Calculated properties

[HSE06] Cu2PS4 (I-42m), +2.4% biaxial strain in the (001) plane: atomic volume = 20.3 Å^3/atom
[PBEsol] trigonal BaMgSbH (No. 156): atomic volume = 24.4 Å^3/atom
[r2SCAN] monoclinic RbCsAg2Au2P2 (No. 5): atomic volume = 32.2 Å^3/atom
[rVV10] rhombohedral La2Se2S (No. 166): atomic volume = 32.1 Å^3/atom
[PBEsol] tetragonal ZnSc2SnN4 (No. 82): atomic volume = 13.8 Å^3/atom
[MS-B86bl] orthorhombic PrNiC2 (No. 38): atomic volume = 13.3 Å^3/atom
[PET-MAD-S 1.6 (machine-learned potential)] monoclinic Mg2Sn2P3As (No. 5), (001) biaxial strain, ε = +2.25%: atomic volume = 26.4 Å^3/atom
[r2SCAN+D4] tetragonal Cs2InCl5 (No. 107): atomic volume = 35.8 Å^3/atom
[AM05] ZrSiC2 (P3m1), -1.2% biaxial strain in the (0001) plane: atomic volume = 13.0 Å^3/atom
[PBEsol] tetragonal Mn4BC (No. 97): atomic volume = 8.3 Å^3/atom
[r2SCAN] monoclinic BaMg2As2 (No. 12): atomic volume = 27.0 Å^3/atom
[PBEsol] rhombohedral ZnGa2Se2 (No. 166): atomic volume = 25.3 Å^3/atom
[r2SCAN+D3(BJ)] tetragonal CuZn2AlS4 (No. 121): atomic volume = 18.7 Å^3/atom
[TPSS] rhombohedral CsAsTe2 (No. 160): atomic volume = 36.2 Å^3/atom
[r2SCAN+SOC] corundum-type Ga2O3: atomic volume = 9.6 Å^3/atom; vs measured: Ga2O3 (C2/m): volume = 10.44 Å³/atom (273 K, diffraction)
[LDA] ZnSiAsP (I212121): atomic volume = 19.5 Å^3/atom
[PET-MAD-S 1.6 (machine-learned potential)] tetragonal BaY2ZnSe5 (No. 140): atomic volume = 25.3 Å^3/atom
[AM05] orthorhombic Mo2AlRh (No. 25): atomic volume = 14.6 Å^3/atom
[MACE-MPA-0 (machine-learned potential)] Heusler HfCo2Ga, -1% uniaxial deformation along [111]: atomic volume = 13.4 Å^3/atom
[r2SCAN] InAlP2 (P-4m2), +0.5% biaxial strain in the (110) plane: atomic volume = 23.0 Å^3/atom
[PET-MAD-S 1.6 (machine-learned potential)] TiNb2 (Cmmm): atomic volume = 17.8 Å^3/atom
[r2SCAN] trigonal ZrCo2P2 (No. 164), under 3 GPa pressure: atomic volume = 13.7 Å^3/atom
[PBEsol] monoclinic Ba3SrZn4O8 (No. 6): atomic volume = 14.8 Å^3/atom
[r2SCAN+D3(BJ)] wurtzite InSb: atomic volume = 34.7 Å^3/atom; vs measured: InSb (F-43m): volume = 33.98 Å³/atom (diffraction)